Simulation summary

Compound; Space group; Case; experiment; Theory; Remark; Result
Sn5BiSe6 (tin bismuth selenide); C2/m; (010)-oriented surface, 18.6 Å film; -; HSE12; -; calculated electronic band gap 0.0 eV
Al2Se2Te; I4_1md; I_Te defect, 1 in 8; -; DFT (r2SCAN); -; "total magnetic moment per cell 1 μB; maximum spin magnetic moment on a single atom 0.153 μB"
intermetallic Ni2CuAl4; C2/m; Fe_Ni defect (site 2 of 2), 12.5% Fe; -; DFT-PBEsol; -; "lattice parameter a 4.081 Å; cell parameter along the b axis 4.082 Å; unit-cell parameter c 21.86 Å; mean distance between the dopant and its 8 nearest neighbours 2.465 Å; atomic volume change ΔΩ/Ω0 -0.236 %"
scheelite-type BaMoO4; -; -; band gap = 4.43 eV (Urbach fit of absorption edge); optB88-vdW; -; "calculated widest gap in the density of states around EF 4.087 eV; calculated energy gap between occupied and unoccupied states 4.087 eV"
SrAl2S4 (strontium aluminum sulfide); Cccm; neutral Sr_Al defect, 28-atom cell, from the pure elements; -; hybrid DFT (HSE06); doubtful: it includes the strain energy of another functional's geometry; ΔEf 1.6 eV
CdHgS2; P-4m2; (100) surface, 14.5 Å film; -; hybrid DFT (HSE06); -; electron affinity 4.6 eV
Ti3CAsN; P-3m1; neutral N_As defect, 48-atom cell, from the pure elements; -; r2SCAN+SOC; doubtful: it includes the strain energy of another functional's geometry; ΔEf 0.3 eV
beta-MgMoO4; -; Cd_Mo defect (site 1 of 2), 1 in 4; -; hybrid DFT (HSE06); doubtful: it includes the strain energy of another functional's geometry; energy of substitution 11.4 eV
OsSbTe; P21/c; (110) surface, 8.9 Å film; -; DFT-PBEsol; -; γ_surf 1.6 J m⁻²
NiSi (nickel silicide); Pmmn; Au_Si defect, 1 in 16; -; DFT-PBEsol; -; energy of substitution 1.4 eV
NbSn2Se5S; Cm; -; -; PET-OMAD-S (machine-learned potential); doubtful: it includes the strain energy of another functional's geometry; E_f -0.5 eV/atom
intermetallic Y2ZnIn; P4/mmm; (110)-oriented surface, 10.1 Å film; -; EV93; -; density of states within about 0.2 eV of the Fermi energy 0.991 states/eV per atom
Sr2AgCu3P4; P-4m2; neutral Cu vacancy (4-fold site), 30-atom cell, from the pure elements; -; PET-MAD-S 1.6 (machine-learned potential); -; ΔEf 0.8 eV
BaMgSnAs2; Cmc21; (100) surface, 9.1 Å film; -; DFT-PBEsol; -; ionization potential (IP) 3.2 eV
MgPbSe2 (magnesium lead selenide); C2/m; (100)-oriented surface, 16.2 Å film; -; r2SCAN+rVV10; -; electron affinity 3.3 eV
intermetallic Ba3Sc2Bi4; C2/m; (010)-oriented surface, 4.9 Å film; -; DFT-PBEsol; -; "average nearest-neighbor distance 2.997 Å; slab thickness between the outermost nuclei 3.638 Å; closest atom–atom distance 2.761 Å"